* CaNiAg4 (space group P-6m2, hexagonal): SevenNet-0 (machine-learned potential) bulk elastic modulus 77 GPa
* Hf6Nb2WIn3 (space group Cmmm, orthorhombic): r²SCAN bulk elastic modulus 123 GPa
* wurtzite BeO (space group P63mc): HSE06+BSE binding energy of the first direct exciton 0.820 eV, EX (lowest bright state) 8.714 eV, refractive index at 589 nm including excitonic effects 1.726 [experiment: exciton binding energy = 175 meV (wurtzite), refractive index = 1.73 (wurtzite, at 589 nm, 293 K)]
* Ti7MnGe4 (space group C2/m, monoclinic): r²SCAN enthalpy of formation -0.60 eV per atom
* Ti4NiGaC2 (space group P-6m2, hexagonal): HSE enthalpy of formation -0.74 eV per atom
* HfZrGe2O8 (space group I-4): GGA-PBEsol bulk elastic modulus 227 GPa
* B2 CdO: r2SCAN+D3(BJ) cell volume per atom 12.0 Å^3/atom [experiment: CdO (Fm-3m): volume = 12.94 Å³/atom (diffraction)]
* YAgTeSe (space group Cmm2, orthorhombic): TASK conduction-band effective mass 0.39 m_0
* TeAsBr (space group P63mc): rVV10 stiffness matrix element C13 18.24 GPa, stiffness matrix element C33 40.71 GPa, stiffness matrix element C44 14.49 GPa, polycrystalline Poisson's ratio ν (Hill average) 0.270
* Si (space group Ia-3, cubic), +1.5% biaxial strain in the (110) plane: GGA-PBEsol calculated E_gap 0.00 eV [experiment: unstrained Si (Ia-3): band gap = 0.03 eV (far-infrared transmission)]
* KLi3AgNBr2 (space group R3m, rhombohedral): PET-OMat-S (machine-learned potential) cell volume per atom 20.6 Å^3/atom
* CaAu2Ge2 (space group I4/mmm, tetragonal): r2SCAN-L cell volume per atom 20.9 Å^3/atom [experiment: volume = 20.08 Å³/atom (diffraction)]
* CsCdGaCl6 (space group P312, trigonal), on the lattice of CsPbGaCl6: GGA-PBEsol (remark: without LO-TO splitting) highest-frequency Γ mode without LO–TO splitting 260 cm⁻¹
* Ti2CSb (space group P63/mmc, hexagonal): DFT-LDA lowest zone-centre optic mode frequency (negative when imaginary) 82.12 cm⁻¹
* dhcp Pd: GGA-PBEsol (remark: without LO-TO splitting) highest-frequency Γ mode without LO–TO splitting 232 cm⁻¹
* SrTiPt2Ga (space group I-4m2, tetragonal): r²SCAN (remark: without LO-TO splitting) highest-frequency Γ mode without LO–TO splitting 247 cm⁻¹
* ScIr3B2 (space group P6/mmm): HSE enthalpy of formation -0.79 eV per atom
* LaYCu2O2Te2 (space group P4mm, tetragonal): HSE calculated minimum direct band gap 2.422 eV
* CrCoNi2 (space group P4/mmm, tetragonal), on the lattice of CrCoPt2: r²SCAN (remark: without LO-TO splitting) highest-frequency Γ mode without LO–TO splitting 220 cm⁻¹
* 2H-YCuO2 (space group P63/mmc), -1% biaxial strain in the (0001) plane: GGA-PBEsol (remark: without LO-TO splitting) highest-frequency Γ mode without LO–TO splitting 731 cm⁻¹
* In2PSb (space group P3m1, trigonal): GGA-PBEsol bulk elastic modulus 51 GPa
* GaS (space group R-3m, rhombohedral), +1.12% shear strain between [1-100] and [0001]: TASK calculated minimum direct band gap 2.960 eV [experiment: GaS (3-layer polytype, R-3m): band gap = 2.55 eV (film, room-temperature photoluminescence)]
* ZnSnF6 (space group Fm-3m): r²SCAN ρ_calc 3.938 g/cm3, avg. NN distance rNN 1.973 Å, length of lattice vector a 7.952 Å, avg. NN distance at the Zn site (6 neighbors) 2.008 Å
* Re2MoS5Se (space group Cm): r2SCAN+D3(BJ) avg. NN distance at the Re site (6 neighbors) 2.397 Å